Simulation summary

| formula | space group | system | functional | remark | mean atomic volume [Å^3/atom] | measured |
|---|---|---|---|---|---|---|
| SiSn | I-4m2 | - | GFN1-xTB (tight binding) | - | 18.9 | - |
| In4TeSeS2 | P3m1 | - | MACE-MPA-0+D3(BJ) (machine-learned potential) | - | 29.8 | - |
| La2FeAlO6 | Fm-3m | - | PET-OMat-S (machine-learned potential) | not the ground state | 11.2 | - |
| CuBiS2 | R-3m | - | LDA | - | 18.8 | CuBiS2 (Pnma): volume 21.81 Å³/atom (diffraction) |
| TiGeC2 | P6_3mc | (0001) biaxial strain, ε = -0.8% | PBEsol | - | 12.5 | - |
| beta-Si3N4 | - | - | PET-OMAD-S (machine-learned potential) | - | 10.5 | volume 10.39 Å³/atom (200 K, diffraction) |
| Cd4SSeTe2 | Pm | (001) biaxial strain, ε = -2.4% | PET-OMAD-S (machine-learned potential) | - | 29.5 | - |
| InB6P2Sb5 | R3m | - | PBEsol | - | 18.0 | - |
| Co3Ni3Cd2C2 | P4mm | - | LDA | doubtful | 10.6 | - |
| PtPdTe4 | P21/c | -1.2% uniaxial strain along [001] | LDA | - | 23.8 | - |
| TiO2(B) | - | ε_[001] = +2.4%, uniaxial | Buckingham (force field) | - | 12.0 | unstrained TiO2 (P42/mnm): volume 10.40 Å³/atom (diffraction) |
| Cr3Hf2ZrN6 | Amm2 | - | PBEsol | - | 10.3 | - |
| Co8SiGe3 | Imm2 | at 8 GPa | LDA | - | 10.4 | - |
| Zr2CIn MAX phase | P63/mmc | - | SevenNet-0 (machine-learned potential) | - | 18.6 | - |
| CsRbLi4Cl6 | C2/m | - | SevenNet-l3i5 (machine-learned potential) | - | 24.6 | - |
| Cu5Co3 | P-6m2 | - | SevenNet-0 (machine-learned potential) | - | 12.7 | - |